DFT-r2SCAN predicts that AgInTe2 (I-42d) has a length of lattice vector a of 6.515 Å, a lattice constant c of 12.84 Å, a ρ of 5.825 g/cm^3, a mean nearest-neighbour (NN) spacing of 2.801 Å and a shortest Ag nearest-neighbor distance of 2.794 Å. In the lab, it shows a = 6.43, c = 12.59 Å (chalcopyrite) and a density of 6.12 g/cm³ (chalcopyrite, X-ray).
DFT-r2SCAN predicts that CdZn$_{2}$S$_{3}$ (P31m, #157) has a length of lattice vector a of 6.787 Å, a lattice constant c of 6.437 Å, a ρ of 4.389 g/cm^3 and a mean nearest-neighbour (NN) spacing of 2.362 Å.
DFT-r2SCAN gives Sc$_{3}$GeSe$_{2}$ (Immm, #71) (-1.5% [100] uniaxial strain) a length of lattice vector a of 3.819 Å, a b-axis lattice constant of 5.472 Å, a lattice constant c of 11.77 Å, a ρ of 4.934 g/cm^3, a mean nearest-neighbour (NN) spacing of 2.700 Å and a shortest bond length from Se to its first coordination sphere of 2.739 Å.
DFT-r2SCAN predicts that ordered HgSe$_{0.5}$Te$_{0.5}$ (R3m, #160) (+4.5% equibiaxial strain in (11$\bar{2}$0)) has a length of lattice vector a of 4.625 Å, a lattice constant c of 46.15 Å, a ρ of 7.404 g/cm^3, a mean nearest-neighbour (NN) spacing of 2.779 Å, a shortest bond length from Se to its first coordination sphere of 2.718 Å and a maximum first-shell bond length around selenium of 2.815 Å.
DFT-r2SCAN gives Ca$_{3}$SbBr$_{3}$ (Pm$\bar{3}$m, #221) a length of lattice vector a of 6.101 Å, a ρ of 3.522 g/cm^3, a mean nearest-neighbour (NN) spacing of 3.051 Å and an average nearest-neighbor distance around Br (CN = 4) of 3.051 Å.
DFT-HSE06 gives platinum(II) sulfide (P4$_{2}$/m, #84) (+0.75% equibiaxial strain in (001)) a length of lattice vector a of 6.479 Å, a lattice constant c of 6.557 Å, a ρ of 10.96 g/cm^3, a mean nearest-neighbour (NN) spacing of 2.323 Å, a shortest bond length from S to its first coordination sphere of 2.310 Å and a maximum first-shell bond length around sulfur of 2.353 Å. Measurements on unstrained PtS (tetragonal, P42/mmc) find a density of 10.25 g/cm³ (298 K).
DFT-r2SCAN gives Nb2CuCS2 (P3m1) (at 10 GPa) a length of lattice vector a of 3.293 Å, a lattice constant c of 8.890 Å, a ρ of 6.476 g/cm^3, a mean nearest-neighbour (NN) spacing of 2.186 Å, a shortest bond length from C to its first coordination sphere of 2.196 Å and a maximum first-shell bond length around carbon of 2.214 Å.
DFT-r2SCAN gives ScGaAlN3 (P3m1) (-0.5% uniaxial strain along [1-100]) a length of lattice vector a of 3.016 Å, a lattice constant c of 7.351 Å, a ρ of 5.248 g/cm^3, a mean nearest-neighbour (NN) spacing of 2.099 Å, a shortest bond length from Sc to its first coordination sphere of 2.187 Å and a maximum first-shell bond length around scandium of 2.198 Å.
DFT-r2SCAN predicts that Ti$_{2}$GaGe$_{3}$ (Amm2, #38) has a length of lattice vector a of 3.668 Å, a b-axis lattice constant of 3.660 Å, a lattice constant c of 14.18 Å, a ρ of 6.685 g/cm^3, a mean nearest-neighbour (NN) spacing of 2.607 Å and a shortest bond length from Ge to its first coordination sphere of 2.589 Å.
DFT-r2SCAN gives Al3P2As (P3m1) (+1.5% biaxial strain in the (0001) plane) a length of lattice vector a of 3.975 Å, a lattice constant c of 9.527 Å, a ρ of 2.774 g/cm^3, a mean nearest-neighbour (NN) spacing of 2.391 Å, a shortest bond length from Al to its first coordination sphere of 2.371 Å and a maximum first-shell bond length around aluminum of 2.456 Å.
DFT-r2SCAN predicts that HfNiCuIn (F$\bar{4}$3m, #216) has a length of lattice vector a of 6.284 Å, a ρ of 11.12 g/cm^3, a mean nearest-neighbour (NN) spacing of 2.721 Å, a shortest bond length from Ni to its first coordination sphere of 2.721 Å and a maximum first-shell bond length around nickel of 2.721 Å.
r2SCAN+rVV10 gives ordered HfS$_{0.5}$Se$_{1.5}$ (P$\bar{1}$, #2) a length of lattice vector a of 6.676 Å, a b-axis lattice constant of 7.442 Å, a lattice constant c of 7.444 Å, a ρ of 6.869 g/cm^3 and a mean nearest-neighbour (NN) spacing of 2.601 Å.
DFT-r2SCAN gives CdHfN$_{2}$ (R$\bar{3}$m, #166) (-1.6% equibiaxial strain in (0001)) a length of lattice vector a of 3.233 Å, a lattice constant c of 16.44 Å, a ρ of 10.68 g/cm^3, a mean nearest-neighbour (NN) spacing of 2.260 Å, a shortest bond length from Cd to its first coordination sphere of 2.446 Å and a maximum first-shell bond length around cadmium of 2.446 Å.
DFT-r2SCAN predicts that wurtzite magnesium telluride (-3% [11$\bar{2}$0] uniaxial strain) has a length of lattice vector a of 4.587 Å, a lattice constant c of 7.504 Å, a ρ of 3.773 g/cm^3, a mean nearest-neighbour (NN) spacing of 2.783 Å, a shortest bond length from Mg to its first coordination sphere of 2.783 Å and a maximum first-shell bond length around magnesium of 2.801 Å. Experimentally, unstrained MgTe (wurtzite, P63mc) has a = 4.52, c = 7.33 Å and a density of 3.85 g/cm³.
DFT-r2SCAN predicts that IrPt3Rh4 (R-3m) has a length of lattice vector a of 5.460 Å, a lattice constant c of 13.36 Å, a ρ of 17.18 g/cm^3, a mean nearest-neighbour (NN) spacing of 2.727 Å, a shortest bond length from Rh to its first coordination sphere of 2.727 Å and a maximum first-shell bond length around rhodium of 2.730 Å.
DFT-r2SCAN gives PbSn$_{4}$Te$_{5}$ (R$\bar{3}$m, #166) a length of lattice vector a of 4.529 Å, a lattice constant c of 55.49 Å, a ρ of 6.672 g/cm^3 and a mean nearest-neighbour (NN) spacing of 3.194 Å.
r2SCAN+rVV10 predicts that TaGaSeCl$_{4}$ (C2, #5) (-3% [100] uniaxial strain) has a length of lattice vector a of 10.65 Å, a b-axis lattice constant of 5.706 Å, a lattice constant c of 6.515 Å, a ρ of 4.306 g/cm^3, a mean nearest-neighbour (NN) spacing of 2.413 Å and a shortest bond length from Cl to its first coordination sphere of 2.353 Å.
HSE06+D3 gives Hf$_{3}$Se$_{5}$Te (R3, #146) a length of lattice vector a of 6.528 Å, a lattice constant c of 19.42 Å, a ρ of 7.353 g/cm^3, a mean nearest-neighbour (NN) spacing of 2.680 Å and an average nearest-neighbor distance around Se (CN = 3) of 2.660 Å.
DFT-r2SCAN gives SnSiC (P$\bar{3}$m1, #164) a length of lattice vector a of 3.654 Å, a lattice constant c of 9.273 Å, a ρ of 4.920 g/cm^3, a mean nearest-neighbour (NN) spacing of 2.034 Å, a shortest bond length from C to its first coordination sphere of 1.562 Å and a maximum first-shell bond length around carbon of 1.562 Å.
DFT-r2SCAN gives TiPtIn (P63/mmc) a length of lattice vector a of 4.618 Å, a lattice constant c of 5.629 Å, a ρ of 11.43 g/cm^3 and a mean nearest-neighbour (NN) spacing of 2.716 Å.
DFT-r2SCAN gives AgSn (Cmcm, #63) a length of lattice vector a of 3.697 Å, a b-axis lattice constant of 10.64 Å, a lattice constant c of 4.503 Å, a ρ of 8.499 g/cm^3 and a mean nearest-neighbour (NN) spacing of 2.882 Å.
r2SCAN+rVV10 gives ordered NiTe$_{0.25}$S$_{0.75}$ (Pm, #6) a length of lattice vector a of 6.260 Å, a b-axis lattice constant of 3.628 Å, a lattice constant c of 6.383 Å, a ρ of 5.577 g/cm^3, a mean nearest-neighbour (NN) spacing of 2.200 Å and a lattice angle β of the conventional cell of 109.6 deg.
DFT-r2SCAN gives LaFeCo2 (R-3m) a length of lattice vector a of 4.086 Å, a lattice constant c of 15.27 Å, a ρ of 7.053 g/cm^3 and a mean nearest-neighbour (NN) spacing of 2.507 Å.
DFT-r2SCAN gives Cs$_{2}$HgBr (Cmcm, #63) a length of lattice vector a of 5.215 Å, a b-axis lattice constant of 29.94 Å, a lattice constant c of 5.238 Å, a ρ of 4.437 g/cm^3 and a mean nearest-neighbour (NN) spacing of 3.474 Å.
DFT-r2SCAN gives Ca$_{2}$Co$_{2}$CSi (C2/m, #12) a length of lattice vector a of 7.081 Å, a b-axis lattice constant of 8.876 Å, a lattice constant c of 3.828 Å, a ρ of 3.907 g/cm^3, a mean nearest-neighbour (NN) spacing of 2.101 Å and an average nearest-neighbor distance around C (CN = 2) of 1.745 Å.
DFT-r2SCAN predicts that Ti$_{2}$MoGe$_{2}$Si$_{4}$ (C222, #21) has a length of lattice vector a of 4.754 Å, a b-axis lattice constant of 8.267 Å, a lattice constant c of 6.547 Å, a ρ of 5.799 g/cm^3 and a mean nearest-neighbour (NN) spacing of 2.547 Å.
DFT-r2SCAN gives In4GaAsSb4 (Imm2) a length of lattice vector a of 4.516 Å, a b-axis lattice constant of 4.516 Å, a lattice constant c of 31.91 Å, a ρ of 5.567 g/cm^3, a mean nearest-neighbour (NN) spacing of 2.740 Å and a shortest bond length from In to its first coordination sphere of 2.690 Å.
DFT-r2SCAN gives Ta$_{4}$Mn (P$\bar{1}$, #2) a length of lattice vector a of 3.132 Å, a b-axis lattice constant of 5.372 Å, a lattice constant c of 5.374 Å, a ρ of 15.63 g/cm^3, a mean nearest-neighbour (NN) spacing of 2.682 Å and an average nearest-neighbor distance around Mn (CN = 8) of 2.683 Å.
r2SCAN+rVV10 gives SnSb$_{2}$Te$_{4}$ (R$\bar{3}$m, #166) (-1% [1$\bar{1}$00] uniaxial strain) a length of lattice vector a of 4.303 Å, a lattice constant c of 42.32 Å, a ρ of 6.367 g/cm^3, a mean nearest-neighbour (NN) spacing of 3.045 Å, a shortest bond length from Sn to its first coordination sphere of 3.121 Å and a maximum first-shell bond length around tin of 3.126 Å. When unstrained SnSb2Te4 (R-3m) is measured, a = 4.298 Å (300 K, hexagonal setting, synchrotron powder XRD). When unstrained SnSb2Te4 (trigonal, R-3m) is measured, the density is 6.493 g/cm³ (calculated from lattice parameters).
DFT-HSE06 gives ordered Ba$_{0.25}$Sr$_{0.5}$Ca$_{0.25}$Se (P2/m, #10) (-3% [100] uniaxial strain) a length of lattice vector a of 7.475 Å, a b-axis lattice constant of 4.483 Å, a lattice constant c of 7.781 Å, a ρ of 4.512 g/cm^3, a mean nearest-neighbour (NN) spacing of 3.082 Å and a shortest bond length from Sr to its first coordination sphere of 3.053 Å.
DFT-r2SCAN gives Ta$_{3}$W$_{2}$Mo (P3m1, #156) a length of lattice vector a of 4.585 Å, a lattice constant c of 5.520 Å, a ρ of 16.63 g/cm^3 and a mean nearest-neighbour (NN) spacing of 2.739 Å.
r2SCAN+D3(BJ) gives Mo2W2Se7S (Cm) (-1% uniaxial strain along [001]) a length of lattice vector a of 26.60 Å, a b-axis lattice constant of 3.290 Å, a lattice constant c of 5.627 Å, a ρ of 7.897 g/cm^3, a mean nearest-neighbour (NN) spacing of 2.489 Å and a shortest bond length from W to its first coordination sphere of 2.516 Å.